Within r2SCAN-L, AlCd8 [#139] is found to have an electronic density of states near the Fermi level (within about 0.2 eV) of 0.336 states/eV per atom.

Within DFT-r2SCAN, TlLiNa2I4 [#65] (under biaxial strain of +1% in the (010) plane, other dimensions fixed) (remark: without LO-TO splitting) is found to have an ω_max(Γ) of 178 cm^-1.

NaCaLuH6 [P-6] (-0.5% biaxial strain in the (0001) plane) was studied in DFT-PBEsol, where its atomic volume equals 10 A^3/atom.

Within MVS, TaRb3Te2Po2 [#42] is found to have a calculated energy gap of 1.9 eV.

distrontium copper trioxide [#71] was studied in DFT-PBEsol, where its atomic volume equals 14 A^3/atom. Measurements on Sr2CuO3 (Immm) find a volume of 14.54 Å³/atom (diffraction).

LaNaTe2 [#166] was studied in DFT-r2SCAN, where its electron effective mass equals 0.51 m0.

NaGaSe2O8 [C2/m] was studied in HSE12s, where its calculated minimum vertical band gap equals 5.791 eV, its polycrystalline shear modulus in the Voigt-Reuss-Hill approximation equals 28.53 GPa, its E_VRH equals 68.52 GPa, its ν_H equals 0.201, its longitudinal wave velocity of the polycrystalline aggregate equals 4.394 km/s and its polycrystalline transverse sound velocity equals 2.688 km/s.

Cu3Ir [#47] was studied in PET-OMAD-S (machine-learned potential) (remark: without LO-TO splitting), where its ω_max(Γ) equals 235 cm^-1.

Within PET-OMat-S (machine-learned potential), MoZr5 [#12] (+2.4% biaxial strain parallel to (001)) is found to have an atomic volume of 22 A^3/atom.

Sn6SSeTe4 [P3m1] was studied in HISS, where its calculated energy gap equals 0.4 eV.

Within MS2, Ca3SSe2 [P-3m1] (at 2 GPa) is found to have an atomic volume of 24 A^3/atom.

CdZnS2 [P3m1] (+1% biaxial strain in the (0001) plane) was studied in DFT-PBEsol, where its total (electronic + ionic) dielectric constant equals 10.